According to GGA-PBE, Cu₂NiRu [Cm] (+2% equibiaxial strain in (100), other strain components zero) has a magnetization M of 0.18 μB per atom. At the vdW-DF2 level, RhCo [R-3m] shows a magnetization M of 1.13 μB per atom. At the GGA-PBEsol level, AlAgMn₂ [P4/mmm] (ferromagnetic (110) sheets with alternating magnetization) shows a magnetization M of 0.00 μB per atom. According to GGA-PBE, AuFeNdSi₃ [P6̄m2] has a magnetization M of 0.56 μB per atom. According to r²SCAN, Ni₂PdPt [C2/m] has a magnetization M of 0.56 μB per atom. At the r2SCAN+rVV10 level, LaBiFe2O6 [R3] shows a magnetization M of 0.60 μB per atom. At the r²SCAN level, GaCoFeMn [F4̄3m] shows a magnetization M of 1.47 μB per atom. As measured, it has a saturation moment per atom of 0.8 μB (5 K, SQUID magnetometry). At the GGA-PBEsol level, CuCo [P4/nmm] shows a magnetization M of 0.72 μB per atom. According to r²SCAN, VAgLi₂O₄ [Pmn2₁] has a magnetization M of 0.00 μB per atom. According to r²SCAN, neodymium oxysulfide [P3̄m1] has a magnetization M of 1.20 μB per atom. According to PW91, NiFeB₂ [Amm2] (-1.5% equibiaxial strain in (001), other strain components zero) has a magnetization M of 0.23 μB per atom. At the DFT-LDA level, Co₃Hf [R3̄m] shows a magnetization M of 0.65 μB per atom. In experiments on Co3Hf (C15, Fd-3m), the saturation moment per atom is 0.09 μB.